According to r2SCAN+D3(BJ)-ATM, ScY₃O₆ (R3, #146) (+0.8% [0001] uniaxial strain) (remark: doubtful) has an effective mass of electrons of 0.76 m_e.
At the r2SCAN level, Fe2Ni9Pb (P4/mmm) (on the lattice of Fe2Ni9Ge) shows a net magnetic moment μ of 0.94 μ_B/atom.
At the r2SCAN level, dimanganese phosphide (P6₃/mmc, #194) shows an incompressibility of 226 GPa.
At the r2SCAN level, SnFeLaN (P4/nmm, #129) (without spin polarization) shows an a-axis length of 3.928 angstrom, a c lattice constant of 9.473 angstrom, a density of 7.440 g/cm³ and a ⟨d_NN⟩ of 2.294 angstrom.
According to mBEEF, cubic Laves phase Co₂Y (Fd3̄m, #227) has a density of electronic states g(E) within roughly 0.2 eV on either side of the Fermi level of 0.740 states/eV per atom, a spin polarization around the Fermi energy of -48.16 % and a largest atomic spin magnetic moment of 1.219 μB.
At the HSE12s level, BiLaMg₂O₆ (R3, #146) (50% unlike-species pairs, R3 ordering) (remark: doubtful: it includes the strain energy of another functional's geometry) shows a total energy minus that of the R3 configuration in which 100% of pairs are unlike of 69.02 meV/atom.
At the r2SCAN+rVV10 level, W2TiMoTe8 (P3m1) (-1.6% uniaxial strain along [1-100]) shows a volume of 26.1 A^3/atom.
At the r2SCAN level, Hf3Mo4N7 (C2/m) shows a density of 11.03 g/cm³, a ⟨d_NN⟩ of 2.128 angstrom, an a-axis length of 10.43 angstrom, a lattice parameter b of 3.084 angstrom, a c lattice constant of 9.528 angstrom and a lattice parameter β (conventional cell) of 92.12 deg.
According to rVV10, CS14 (R-3m) (at 4.5 GPa) has a calculated band gap E_g of 2.02 eV.
According to HSE06+D3, C₁₆H₂₄Cl₂N₂O₄ (P1̄, #2) (+2% biaxial strain parallel to (001)) has an a-axis length of 5.307 angstrom, a lattice parameter b of 8.905 angstrom, a density of 1.479 g/cm³, a ⟨d_NN⟩ of 1.150 angstrom, a d_min(O–first shell) of 1.242 angstrom and a maximum distance from O to its first-shell neighbors of 1.254 angstrom. In the lab, C16H24Cl2N2O4 (P-1) shows a = 5.124, b = 8.706, c = 10.451 Å (on the paper's own axes).
At the LDA level, cadmium(II) selenide (P6₃/mmc, #194) shows a volume of 25.7 A^3/atom. Measurements on CdSe (P63mc) find a volume of 28.05 Å³/atom (diffraction).
At the PET-MAD-S 1.6 (machine-learned potential) level, AlAuS₂ (R3m, #160) shows a lowest Γ-point phonon frequency excluding acoustic modes (imaginary reported as negative) of -66.38 cm-1.
According to r2SCAN, Ca2Au4Zn3Ga (P-4m2) (-3% uniaxial strain along [110]) has an a-axis length of 4.196 angstrom, a c lattice constant of 11.28 angstrom, a density of 9.487 g/cm³, a ⟨d_NN⟩ of 2.685 angstrom, a d_min(Zn–first shell) of 2.522 angstrom and a maximum distance from Zn to its first-shell neighbors of 2.629 angstrom.
According to r2SCAN, Ti₃Sr₂BaO₉ (P3̄m1, #164) (+2.4% biaxial strain parallel to (0001)) has an a-axis length of 5.711 angstrom, a c lattice constant of 6.735 angstrom, a density of 5.239 g/cm³, a ⟨d_NN⟩ of 2.148 angstrom, a d_min(Ba–first shell) of 2.814 angstrom and a maximum distance from Ba to its first-shell neighbors of 2.855 angstrom.
According to HSEsol, Al₅Mn₂Mo (I4/mmm, #139) (-3% [100] uniaxial strain) has a density of electronic states g(E) within roughly 0.2 eV on either side of the Fermi level of 0.312 states/eV per atom, a spin polarization around the Fermi energy of -7.82 % and a largest atomic spin magnetic moment of 3.544 μB.
According to MEAM (force field), D022-Ni₃Ti (remark: without LO-TO splitting) has a highest-frequency Γ mode without LO–TO splitting of 338 cm-1.
At the optB88-vdW level, RbAuCl4 (P21/c) (remark: doubtful) shows a direction-averaged hole mass m_h (harmonic mean) of 2.691 m_e.
According to r2SCAN, In₃Ni₅ (Cmmm, #65) (-1.6% biaxial strain parallel to (010)) has an a-axis length of 6.867 angstrom, a lattice parameter b of 8.146 angstrom, a c lattice constant of 3.922 angstrom, a density of 9.655 g/cm³, a ⟨d_NN⟩ of 2.581 angstrom and a d_min(Ni–first shell) of 2.547 angstrom.
According to WC, GeSiC (Ima2, #46) has a density of electronic states g(E) within roughly 0.2 eV on either side of the Fermi level of 0.386 states/eV per atom.
At the PBEsol level, ε-Ag3Sn (Pmmn) (+2% biaxial strain in the (100) plane) shows an avg. in-plane stress (+ = tension) of 2.217 GPa.
At the rSCAN level, Al₂VTi₃N₂ (P3m1, #156) shows a density of electronic states g(E) within roughly 0.4 eV on either side of the Fermi level of 0.489 states/eV per atom.
According to SevenNet-l3i5 (machine-learned potential), Ta₂NiGe₂ (C2/m, #12) has a lowest Γ-point phonon frequency excluding acoustic modes (imaginary reported as negative) of 49.71 cm-1.
At the LDA level, Sb₄S₃ (R3̄m, #166) (biaxially strained by +2% in the (0001) plane, cell otherwise fixed) shows a calculated band gap E_g of 0.00 eV.
According to r2SCAN, SnCd₃Si₂O₈ (C2/m, #12) has a formation energy from the elements of -1.91 eV/atom.